Simulation summary

Mg3Zn2O5 (C2/m), +1.5% biaxial strain in the (010) plane | DSH | calculated energy gap 5.73 eV
ordered W0.5Mo0.5Co (Cmmm, orthorhombic) | DFT (r2SCAN) (remark: doubtful) | average Fermi velocity 5.147 10⁵ m/s
calcium molybdenum oxide (P2/c, monoclinic) | DD-PBE0+SOC | calculated energy gap 5.20 eV; vs observed: CaMoO4 (tetragonal scheelite, I41/a): band gap 3.79 eV (powder, UV-vis diffuse reflectance)
Pb3GeS3Se (R3m, rhombohedral) | hybrid DFT (HSE06) | ΔH_f -0.44 eV per atom
AuSbAs (P3m1, trigonal) | hybrid DFT (HSE06) (remark: doubtful) | average Fermi velocity 10.58 10⁵ m/s
HgZn3S3Te (P3m1) | PBEsol+D3(BJ) (remark: doubtful: it includes the strain energy of another functional's geometry) | ΔH_f -0.53 eV per atom
CuBiTiS4 (Imma) | PET-OMat-S (machine-learned potential) | bulk modulus B_0 66 GPa
antifluorite dirubidium selenide (Fm-3m, cubic) | mBEEF | calculated lowest direct bandgap 2.698 eV
copper titanium telluride Cu4TiTe4 (I-42m, tetragonal) | PET-OMAD-S (machine-learned potential) | Hill shear modulus 23.90 GPa | VRH Young's modulus 63.17 GPa | elastic constant C11 79.09 GPa | elastic constant C12 44.61 GPa | elastic constant C13 48.96 GPa | elastic constant C33 90.86 GPa
cadmium tin selenide CdSn2Se3 (P-3m1, trigonal) | DFT-LDA (remark: doubtful: it includes the strain energy of another functional's geometry) | ΔH_f -0.41 eV per atom
K2CaPbO4 (P2/m) | DFT (PBEsol) (remark: without LO-TO splitting) | highest phonon wavenumber at q = 0 (without LO–TO splitting) 455 1/cm
α-VSr2O4 (I4/mmm, tetragonal), under biaxial strain of +3% in the (001) plane | r2SCAN+SOC | DOS near E_F (about ±0.2 eV) 0.467 states/eV per atom | max. atomic spin moment m_s 0.990 μ_B | max. abs. orbital moment on a single atom 0.040 μ_B